AlNbO$_4$ (Cm) was studied in HSE06, where its calculated least direct gap equals 2.91 eV, its calculated band gap with spin-orbit coupling equals 2.82 eV, its density equals 4.27 g/cm³ and its energy above competing phases equals 150 meV/atom.
Within r2SCAN+rVV10, CuGa$_3$As$_2$Te$_2$ (P-4m2) is found to have a bulk modulus of 66 GPa.
Within r2SCAN, Hf$_6$C$_2$N$_3$ (P-31m) (substrate: Cu(111)) is found to have a strain at the best simple match to Cu(111) of 8.4 %, a strain at the best match to Cu(111) that keeps its symmetry of 8.4 %, a strain at the best simple match to Cu(111) that keeps its symmetry of 8.4 % and a smallest cell that fits Cu(111) within 2% of 105 Å².
Within r2SCAN+rVV10, Ba$_2$Ca$_2$Zn (I4/mmm) is found to have a bulk modulus of 17 GPa.
Within r2SCAN0, Ba$_3$BiMg$_8$(PO$_4$)$_8$ (P-1) (remark: the magnetic order is undecided) is found to have a net magnetic moment of 0.0 μB/atom.
HoRhO$_3$ perovskite was studied in HSE06 (remark: 4f levels left out), where its calculated band gap equals 2.7 eV.
CaZn$_{11}$ (I4$_1$/amd) was studied in r2SCAN, where its formation energy equals -0.2 eV/atom.
Within r2SCAN, Fe$_5$Ni$_6$Ge (Immm) is found to have a largest atomic moment of 3.02 μB, a magnetisation of 1.55 T, a size of the spin polarisation at Fermi level of 41 % and a lead of parallel spins over the best other order of 45 meV per magnetic atom.
Zr$_2$Ag (I4/mmm) was studied in r2SCAN, where its bulk modulus equals 107 GPa.
In the lab, GaN (P63mc) shows a band gap of 3.4 eV (bulk) and a density of 6.1 g/cm³ (wurtzite, 300 K). α-GaN was studied in r2SCANh, where its calculated least direct gap equals 3.13 eV, its density equals 6.16 g/cm³ and its energy above competing phases equals -668 meV/atom.
Within HSE06, Ba$_2$Sr$_2$Bi$_2$S (I4/mmm) is found to have a calculated band gap of 1.1 eV.
Within r2SCAN+rVV10, TiZn$_4$ (Imma) is found to have a volume of 14 Å³/atom.
GaAl$_7$Ta$_{16}$O$_{48}$ (Fmmm) was studied in r2SCAN, where its net magnetic moment equals 0.0 μB/atom.
GePN$_3$ (P2$_1$) was studied in r2SCAN, where its volume equals 12 Å³/atom.
Zr$_{30}$Sn$_{18}$Si$_5$Sb (R-3m) was studied in r2SCAN, where its shear modulus equals 77 GPa and its Young's modulus equals 190 GPa.
The (12-2) surface of Fe5CoAl6 (P2/m) was studied in r2SCAN, where its surface energy equals 1.9 J/m2.
Within the study of a defect (r2SCAN, against HSE06's band edges), the point defect B$_{Sn}$ in Cd$_2$SnSiP$_4$ (I-4) is found to have a defect's formation energy in mid-gap, under the growth that favours it of 1.65 eV and a defect's formation energy in mid-gap on its cheapest site, under the growth that favours it of 1.65 eV.
Within r2SCAN+rVV10, ZnGeAsP (I212121) is found to have a mean electron effective mass of 0.27 m_e.
Within r2SCAN+D4, Bi$_4$Se$_3$ (R-3m) is found to have a formation energy of -0.3 eV/atom.
Within r2SCAN+rVV10, the (0001) surface of ilmenite-type TiSnO3 (R-3) is found to have an ionization energy of 4.9 eV.
Within r2SCAN, the (10-11) surface plane of Sr$_3$AsP$_2$ (P-62m) (remark: may be polar) is found to have a surface energy of 0.8 J/m2.
In$_7$SnV$_8$O$_{28}$ (C2) was studied in r2SCAN+U (remark: the magnetic order is undecided), where its net magnetic moment equals 0.0 μB/atom.
Within r2SCAN, the neutral point defect V$_{O}$ in Ba$_3$SrNb$_2$O$_9$ (P6$_3$/m) is found to have a change of the net moment by a vacancy of 0.00 μB.
Cd$_2$Sn$_2$AsP$_3$ (C2) was studied in r2SCAN, where its electronic permittivity by r2SCAN equals 11.35.
full-Heusler Ni$_2$ZrIn was studied in r2SCAN+rVV10, where its elongation of the equilibrium shape equals 1, its flatness of the equilibrium shape equals 1, its mean surface energy of the equilibrium shape equals 1.93 J/m², its formation energy of a 5 nm particle equals -0.213 eV per atom and its sphericity of the equilibrium shape equals 0.93.
WMo2O8 (P-3m1) was studied in HSE06, where its calculated band gap equals 0.0 eV.
Within r2SCAN, ordered W$_{0.625}$Mo$_{0.375}$ (P4/mmm) is found to have a volume of 16 Å³/atom.
Ti$_4$SiN$_2$ (Cmcm) was studied in r2SCAN, where its density equals 4.86 g/cm³, its energy above competing phases equals 49 meV/atom, its cohesive energy equals 6.14 eV/atom and its states at Fermi level equals 0.51 per eV per atom.
ordered Bi$_2$Se$_{0.5}$S$_{2.5}$ (R-3m) was studied in r2SCAN+rVV10, where its bulk modulus equals 35 GPa.
Within HSE06, Ba$_2$InO$_3$Cl (P4/nmm) is found to have a calculated band gap of 3.4 eV.
γ-Mg$_2$GeO$_4$ was studied in r2SCAN+U, where its formation energy equals -2.7 eV/atom.
In experiments on Sn3O4 (P21/c), the band gap is 2.61 eV (nanostructure, diffuse reflectance). Sn$_3$O$_4$ (P2$_1$/c) was studied in r2SCAN+rVV10, where its calculated band gap equals 2.1 eV.